Simulation summary

Cs4NaPbNS3 in P-1
functional: DFT (r2SCAN)
cell volume per atom: 36.0 A^3/atom

ZrCrSi in P-62m, no spin
functional: DFT (r2SCAN)
cell volume per atom: 15.4 A^3/atom

ZrTi2Mo2N5 in C2/m
functional: DFT (r2SCAN)
cell volume per atom: 10.3 A^3/atom

Ca3TiO5 in P-1
functional: DFT (r2SCAN)
cell volume per atom: 13.0 A^3/atom

La2MoO6 in P-3c1
functional: SCAN
cell volume per atom: 12.4 A^3/atom
measured: La2MoO6 (I-42m): volume 14.85 Å³/atom (diffraction)

FeCoAl2 in Fm-3m, without spin polarization
functional: DFT (r2SCAN)
cell volume per atom: 11.4 A^3/atom

GeN in R-3m
functional: DFT (r2SCAN)
cell volume per atom: 13.5 A^3/atom

Co2Ni4B in I4/mmm
functional: DFT (r2SCAN)
cell volume per atom: 9.8 A^3/atom

Al2MoO6 in P42/mcm
functional: DFT (r2SCAN)
cell volume per atom: 10.1 A^3/atom

HfMn3Co8Si4 in Pm-3m
functional: DFT (r2SCAN)
cell volume per atom: 11.4 A^3/atom

LiGa(CO3)2·10H2O in P-1
functional: r2SCAN+rVV10
cell volume per atom: 7.3 A^3/atom

AlHfVO6 in Pnc2
functional: DFT (r2SCAN)
cell volume per atom: 9.8 A^3/atom

ordered Hf0.5Zr0.5O2 in P-4m2
functional: hybrid DFT (HSE06)
cell volume per atom: 11.1 A^3/atom

LaTa2NbN6 in C2/m, without spin polarization
functional: DFT (r2SCAN)
cell volume per atom: 13.3 A^3/atom

Zr2WN4 in Pmmn
functional: DFT (r2SCAN)
cell volume per atom: 12.4 A^3/atom

CoAl3 in P42/mnm, without spin polarization
functional: DFT (r2SCAN)
cell volume per atom: 15.0 A^3/atom

MnScN2 in I41/amd
functional: hybrid DFT (HSE06)
cell volume per atom: 10.6 A^3/atom

LaAl3Te6 in P6422
functional: r2SCAN+rVV10
cell volume per atom: 33.5 A^3/atom

BaGa4C5 in P21/m
functional: r2SCAN+rVV10
cell volume per atom: 16.0 A^3/atom

Al3NbO6 in R-3m
functional: DFT (r2SCAN)
cell volume per atom: 9.9 A^3/atom

Ca3Ag4Au3 in Pnma
functional: DFT (r2SCAN)
cell volume per atom: 21.9 A^3/atom

Fe2HfSe4 in R-3m
functional: r2SCAN+rVV10
cell volume per atom: 22.8 A^3/atom

CaScCCl in P63mc
functional: DFT (r2SCAN)
cell volume per atom: 19.7 A^3/atom

Ni4Bi2S in P-1
functional: r2SCAN+rVV10
cell volume per atom: 17.2 A^3/atom

Nb16CrAl7C8 in P-6m2
functional: DFT-PBEsol
cell volume per atom: 14.3 A^3/atom

CoOF in P21/m
functional: r2SCAN+U+rVV10
cell volume per atom: 10.1 A^3/atom

TiGeMoS4 in P1
functional: r2SCAN+rVV10
cell volume per atom: 19.1 A^3/atom

Co2PdPt in P-6m2
functional: DFT (r2SCAN)
cell volume per atom: 13.2 A^3/atom

BaZnSbTe4 in Pccm
functional: DFT (r2SCAN)
cell volume per atom: 38.7 A^3/atom

Zn2Sb2O7 in Fd-3m, without spin polarization
functional: DFT (r2SCAN)
cell volume per atom: 11.6 A^3/atom

ordered PdSe0.5S0.5 in Pmc21, without spin polarization
functional: r2SCAN+rVV10
cell volume per atom: 18.5 A^3/atom

Cu2SeO6 in P-1
functional: r2SCAN+rVV10
cell volume per atom: 12.4 A^3/atom